B20 PdGa: calculated and measured properties

Volume. Calculations give 15.26 Å³/atom with PET-OMat (a learned potential that was trained on PBE), at its own relaxed structure and not DFT's, 15.26 Å³/atom with DFT (PBE), 14.5 Å³/atom with revTPSS, 15.16 Å³/atom with r2SCAN-L, 14.8 Å³/atom with PBE0, 14.54 Å³/atom with SCAN, 15.68 Å³/atom with RPBE, 16.55 Å³/atom with BLYP, 14.12 Å³/atom with DFT-LDA, 14.56 Å³/atom with OFR2, 14.55 Å³/atom with r2SCAN+rVV10, 14.75 Å³/atom with r2SCAN meta-GGA, 15 Å³/atom with rev-vdW-DF2 and 14.81 Å³/atom with HSE06 hybrid DFT. Measurements give 14.68 Å³/atom (295 K, diffraction).

Formation energy. Calculations give -0.648 eV/atom with DFT (PBE), -0.515 eV/atom with BLYP, -0.822 eV/atom with r2SCAN0, -0.634 eV/atom with revPBE, -0.699 eV/atom with DFT (PBEsol), -0.656 eV/atom with r2SCAN meta-GGA, -0.703 eV/atom with DFT-LDA, -0.806 eV/atom with HSE06 hybrid DFT, -0.661 eV/atom with PET-OMATPES (a learned potential that was trained on r2SCAN), at its own relaxed structure and not DFT's, -0.676 eV/atom with r2SCAN+D4, -0.647 eV/atom with optB86b-vdW, -0.709 eV/atom with revPBE+D3, -0.606 eV/atom with BEEF-vdW, with its ensemble's spread and -0.831 eV/atom with PBE0. Measurements give -143 kJ/mol, or -0.742 eV per atom (formation enthalpy, give or take 0.024, by high-temperature direct synthesis calorimetry) and -143.2 kJ/mol, or -0.7421 eV/atom (formation enthalpy, powder, direct synthesis calorimetry).

Lattice constant a. Calculations give 4.887 Å with r2SCAN+D4, 4.892 Å with r2SCANh, 4.904 Å with r2SCAN meta-GGA, 4.968 Å with optB88-vdW, 4.911 Å with HSE06 hybrid DFT, 5.001 Å with LAK, 4.926 Å with vdW-DF3-opt2, 5.097 Å with BLYP, 4.834 Å with DFT-LDA, 4.961 Å with DFT (PBE), 4.91 Å with PBE0, 4.923 Å with optB86b-vdW, 4.88 Å with DFT (PBEsol) and 4.876 Å with r2SCAN+D3. Measurements give 4.897 Å (295 K, diffraction), 4.88 Å (FeSi type (B20)), 4.89 Å (powder X-ray diffraction) and 4.897 Å (295 K, Guinier powder X-ray diffraction).